First-principles data

CuS (P42/mmc, no. 131) / r²SCAN (remark: without LO-TO splitting) / highest-frequency Γ mode without LO–TO splitting: 344 cm⁻¹; vs expt.: CuS (hexagonal, P63/mmc): highest zone-centre phonon = 474 cm⁻¹ (film, Raman spectroscopy)
SrPtAs (P63/mmc), -3.6% uniaxial strain along [1-100] / GGA-PBE (remark: without LO-TO splitting) / highest-frequency Γ mode without LO–TO splitting: 222 cm⁻¹
CsNaPb2F6 (R3) / GGA-PBE (remark: doubtful; without LO-TO splitting) / highest-frequency Γ mode without LO–TO splitting: 367 cm⁻¹
AgCuAl (P3m1, no. 156), P = 9 GPa / r²SCAN (remark: without LO-TO splitting) / highest-frequency Γ mode without LO–TO splitting: 332 cm⁻¹
Ga3AlN4 (P-4m2, no. 115) / DFT-LDA (remark: without LO-TO splitting) / highest-frequency Γ mode without LO–TO splitting: 769 cm⁻¹
Al4P3As (I-42m, no. 121) / GFN1-xTB (tight binding) (remark: without LO-TO splitting) / highest-frequency Γ mode without LO–TO splitting: 392 cm⁻¹
FeNiP2Br2 (Pm) / PET-OMat-S (machine-learned potential) (remark: without LO-TO splitting) / highest-frequency Γ mode without LO–TO splitting: 419 cm⁻¹
Tl3SbS3 (R3m), +0.75% uniaxial strain along [11-20] / GGA-PBEsol (remark: without LO-TO splitting) / highest-frequency Γ mode without LO–TO splitting: 304 cm⁻¹; vs expt.: unstrained Tl3SbS3 (R3m): highest zone-centre phonon = 326 cm⁻¹ (powder, 77 K, infrared absorption)
TiSiO4 (F-43m), on the lattice of ZrSiO4 / GGA-PBEsol (remark: without LO-TO splitting) / highest-frequency Γ mode without LO–TO splitting: 876 cm⁻¹
SSeI4 (Cmmm) / rev-vdW-DF2 (remark: without LO-TO splitting) / highest-frequency Γ mode without LO–TO splitting: 263 cm⁻¹
TiGeC2 (P63mc, no. 186), under biaxial strain of +1.6% in the (0001) plane / GGA-PBEsol (remark: without LO-TO splitting) / highest-frequency Γ mode without LO–TO splitting: 746 cm⁻¹
Pb2ZrTiO6 (Pmm2, no. 25) / SevenNet-0 (machine-learned potential) (remark: without LO-TO splitting) / highest-frequency Γ mode without LO–TO splitting: 714 cm⁻¹
TiN, ε_[111] = +1.5%, uniaxial / GGA-PBE (remark: without LO-TO splitting) / highest-frequency Γ mode without LO–TO splitting: 501 cm⁻¹
zinc-blende GaN (F-43m), +1% uniaxial strain along [111] / Stillinger-Weber (force field) (remark: without LO-TO splitting) / highest-frequency Γ mode without LO–TO splitting: 863 cm⁻¹; vs expt.: unstrained GaN (F-43m): highest zone-centre phonon = 552 cm⁻¹
Ge3Si (P-4m2), -3% biaxial strain in the (100) plane, other dimensions held / r²SCAN (remark: without LO-TO splitting) / highest-frequency Γ mode without LO–TO splitting: 431 cm⁻¹
CSi3 (Pm, no. 6) / GGA-PBEsol (remark: without LO-TO splitting) / highest-frequency Γ mode without LO–TO splitting: 764 cm⁻¹
Ba2NbTiO6 (P4/mmm), +6.75% shear strain between [100] and [001] / r²SCAN (remark: without LO-TO splitting) / highest-frequency Γ mode without LO–TO splitting: 650 cm⁻¹
3R-MoSSe (R3m) / MACE-MPA-0+D3(BJ) (machine-learned potential) (remark: without LO-TO splitting) / highest-frequency Γ mode without LO–TO splitting: 432 cm⁻¹; vs expt.: MoSSe (Janus 2H-type monolayer, P3m1): highest zone-centre phonon = 444 cm⁻¹ (monolayer, 10 K, Raman)
YMn2Sb2 (P-3m1, no. 164) / PET-OMat-S (machine-learned potential) (remark: without LO-TO splitting) / highest-frequency Γ mode without LO–TO splitting: 197 cm⁻¹
In3PAs2 (Pmm2, no. 25), under biaxial strain of +2% in the (001) plane / GFN1-xTB (tight binding) (remark: without LO-TO splitting) / highest-frequency Γ mode without LO–TO splitting: 331 cm⁻¹
MnB2 (P6/mmm, no. 191) / GGA-PBE (remark: not the ground state; without LO-TO splitting) / highest-frequency Γ mode without LO–TO splitting: 851 cm⁻¹
ZrSnO4 (Cmmm), -3% biaxial strain in the (010) plane / r2SCAN+rVV10 (remark: without LO-TO splitting) / highest-frequency Γ mode without LO–TO splitting: 850 cm⁻¹
rhombohedral Sb (R-3m) / PET-OMAD-S (machine-learned potential) (remark: without LO-TO splitting) / highest-frequency Γ mode without LO–TO splitting: 135 cm⁻¹; vs expt.: highest zone-centre phonon = 150.8 cm⁻¹ (single crystal, 290 K, femtosecond pump-probe reflectivity)
chalcopyrite MgSiN2 (I-42d, no. 122), P = 5 GPa / GGA-PBE (remark: without LO-TO splitting) / highest-frequency Γ mode without LO–TO splitting: 874 cm⁻¹; vs expt.: MgSiN2 (wurtzite-derived orthorhombic, Pna21) at ambient pressure: highest zone-centre phonon = 1026 cm⁻¹ (powder, Raman)
Li2PdO2 (Immm, no. 71), cell parameters taken from Li2CuO2 / PET-OMat-S (machine-learned potential) (remark: without LO-TO splitting) / highest-frequency Γ mode without LO–TO splitting: 669 cm⁻¹
Li2InCd (Fm-3m, no. 225) / SevenNet-l3i5 (machine-learned potential) (remark: without LO-TO splitting) / highest-frequency Γ mode without LO–TO splitting: 279 cm⁻¹
SrCaTi2O6 (I-42m, no. 121) / SevenNet-0 (machine-learned potential) (remark: without LO-TO splitting) / highest-frequency Γ mode without LO–TO splitting: 779 cm⁻¹
HfPdAl (F-43m, no. 216) / GGA-PBEsol (remark: without LO-TO splitting) / highest-frequency Γ mode without LO–TO splitting: 247 cm⁻¹
β-SiC / Tersoff (force field) (remark: without LO-TO splitting) / highest-frequency Γ mode without LO–TO splitting: 990 cm⁻¹; vs expt.: highest zone-centre phonon = 797.5 cm⁻¹ (3C (zinc blende), 292 K, FTIR reflectance)
D022 TiAl3 (I4/mmm, no. 139) / GGA-PBEsol (remark: without LO-TO splitting) / highest-frequency Γ mode without LO–TO splitting: 349 cm⁻¹
Cr3Si-type Mo3Al / PET-OMat-S (machine-learned potential) (remark: without LO-TO splitting) / highest-frequency Γ mode without LO–TO splitting: 341 cm⁻¹
Ga4SeS3 (Pm, no. 6) / r²SCAN (remark: without LO-TO splitting) / highest-frequency Γ mode without LO–TO splitting: 388 cm⁻¹